Calculations on In₂AlAsSb₂ (No. 6) with r2SCAN+SOC yield a volume of 30.9 Å³ per atom. With rev-vdW-DF2, we obtain for B1 PbSe a volume of 29.4 Å³ per atom. In the lab, it shows a volume of 28.71 Å³/atom (diffraction). With GFN1-xTB (tight binding), we obtain for SnSi7 (P3m1) (-1% biaxial strain in the (0001) plane) a volume of 22.7 Å³ per atom. Calculations on MnP-type PtSi ((001) biaxial strain, ε = -1%) with GGA-PBEsol yield a volume of 14.7 Å³ per atom. In experiments on unstrained PtSi (Pnma), the volume is 14.79 Å³/atom (diffraction). Calculations on MoGeSi (I4mm) with PET-MAD-S 1.6 (machine-learned potential) yield a volume of 14.1 Å³ per atom. With PBE+D3(BJ), we obtain for ordered PtS₀.₅Se₁.₅ (No. 2) a volume of 19.2 Å³ per atom. With GGA-PBEsol, we obtain for Sn₃N₄ (No. 220) a volume of 14.6 Å³ per atom. Calculations on ordered In₀.₈Al₀.₂N (No. 12) ((001) biaxial strain, ε = -1%) with GGA-PBEsol yield a volume of 11.6 Å³ per atom. Calculations on InGa₂N₃ (No. 156) ((0001) biaxial strain, ε = +3%) with PET-OMAD-S+D3(BJ) (machine-learned potential) yield a volume of 13.0 Å³ per atom. With GGA-PBE, we obtain for V₈CN (No. 123) (6 GPa) a volume of 12.0 Å³ per atom. Calculations on rock salt SnTe with MACE-MPA-0 (machine-learned potential) yield a volume of 32.7 Å³ per atom. In experiments on SnTe (Fm-3m), the volume is 31.45 Å³/atom (diffraction). With rigid-ion Morse (force field), we obtain for ZrO₂ (No. 137) (ε_[110] = -0.5%, uniaxial) (remark: doubtful) a volume of 11.0 Å³ per atom. In the lab, unstrained ZrO2 (P42/nmc) shows a volume of 11.16 Å³/atom (diffraction). Calculations on LuBiAl₂O₆ (No. 123) with GGA-PBEsol yield a volume of 10.2 Å³ per atom. With MACE-MPA-0 (machine-learned potential), we obtain for B2 PdIn (ε_[110] = -3%, uniaxial) a volume of 17.7 Å³ per atom. Calculations on Li₂AgCd (No. 216) with r²SCAN yield a volume of 17.4 Å³ per atom. Calculations on CaCdPF (No. 129) with GGA-PBE yield a volume of 18.9 Å³ per atom. With GFN1-xTB (tight binding), we obtain for ordered Si₀.₅Ge₀.₅ (No. 156) a volume of 23.2 Å³ per atom. Calculations on CaCu5-type LaCo₅ ((112̄0) biaxial strain, ε = +0.8%) with GGA-PBEsol yield a volume of 13.8 Å³ per atom. Experiment gives unstrained LaCo5 (P6/mmm) a volume of 14.96 Å³/atom (diffraction). Calculations on ordered Mg₀.₅Zn₀.₅Se (No. 166) with PET-MAD-S 1.6 (machine-learned potential) yield a volume of 19.7 Å³ per atom. Calculations on Pr₂CuO₄ (No. 139) with GGA-PBEsol yield a volume of 12.8 Å³ per atom. In the lab, it shows a volume of 13.69 Å³/atom (diffraction). With GGA-PBE, we obtain for In4Al2N3As3 (Cm) a volume of 20.1 Å³ per atom. With r²SCAN, we obtain for Nb4AlC3 (P63/mmc) (-2.25% biaxial strain in the (11-20) plane) a volume of 12.6 Å³ per atom. Calculations on spinel CoNi₂S₄ with GGA-PBEsol yield a volume of 14.1 Å³ per atom. With CHGNet 0.3.0 (machine-learned potential), we obtain for Zn₄InScO₇ (No. 194) ((0001) biaxial strain, ε = +2%) a volume of 13.1 Å³ per atom. With GGA-PBEsol, we obtain for ordered Ge₀.₅Si₂.₅N₄ (No. 6) ((100) biaxial strain, ε = -3.6%) a volume of 10.3 Å³ per atom. With optB88-vdW, we obtain for NiAs-type NiBi (ε_[0001] = -2%, uniaxial) a volume of 19.8 Å³ per atom. With GGA-PBE, we obtain for TiSiO₄ (No. 216) a volume of 21.1 Å³ per atom. With GGA-PBE, we obtain for La₂Y₂Si₃ (No. 187) a volume of 31.5 Å³ per atom. With GGA-PBEsol, we obtain for GaInAlN3 (P4mm) a volume of 10.9 Å³ per atom. With revPBE+D3(BJ), we obtain for Sb2S3 (C2/m) a volume of 22.4 Å³ per atom. Experiment gives Sb2S3 (Pnma) a volume of 24.41 Å³/atom (diffraction). With MACE-MPA-0 (machine-learned potential), we obtain for ScIn₂GaO₆ (No. 146) ((0001) biaxial strain, ε = +1.2%) a volume of 12.2 Å³ per atom. Calculations on TlAlSe₂ (No. 140) with PET-MAD-S 1.6 (machine-learned potential) yield a volume of 26.5 Å³ per atom.